DFT results

Formula, Symmetry, Case, Functional, Result, measured
hexagonal AlMn3Nb2, P63/mmc, (11-20)-oriented surface, r2SCAN meta-GGA, E_vac − EF 3.94 eV, -
rhombohedral CrF6Zn, R-3, -, r2SCAN+U, incompressibility 32 GPa, -
Nb3Co2Si, Fd-3m, -, r2SCAN meta-GGA, highest magnetic moment on any atom 1.22 μB; magnetization 0.32 T; magnitude of the spin polarization at the Fermi level 22 %; energetic preference for ferromagnetism over the lowest-lying alternative ordering 10 meV per magnetic atom, -
monoclinic zirconium trisulphide, P21/m, -, r2SCAN+D4, ΔEf -1.44 eV per atom, "formation enthalpy -619.8 kJ/mol (powder, assessed value from Chemical Thermodynamics of Zirconium)"
monoclinic As3Be2Ge2P, C2, -, HSE06 hybrid DFT, ΔEf -0.27 eV per atom, -
tetragonal LiNi3Sc4, I4/mmm, -, G0W0 from r2SCAN, "G0W0 electron lifetime at 2 eV 4.8 fs; mean free path for inelastic scattering of 2 eV electrons at the G0W0 level 1.1 nm; mean free path for inelastic scattering of 5 eV electrons at the G0W0 level 0.3 nm; G0W0 hole lifetime at 2 eV 6.4 fs; hole λ_inel (2 eV, G₀W₀) 0.6 nm", -
monoclinic Ge2LaTc2, C2/m, -, r2SCAN with the coupling to phonons, Sommerfeld constant γ from r2SCAN 7.44 mJ/(mol K²), -
monoclinic Ca5O6Zn, C2/m, element: Zn, "r2SCAN, harmonic", "min ω_opt(Γ) (r2SCAN, < 0 if imaginary) 46 cm-1; r2SCAN maximum zone-center phonon frequency without the nonanalytic correction 499 cm-1; min. cell-doubling phonon freq. (r2SCAN, imaginary as negative) 30 cm-1; r²SCAN minimum phonon frequency (negative if imaginary, otherwise set to 0) 0 cm-1; highest lattice vibrational frequency from the r2SCAN meta-GGA 575 cm-1; r²SCAN mean phonon frequency 285 cm-1", -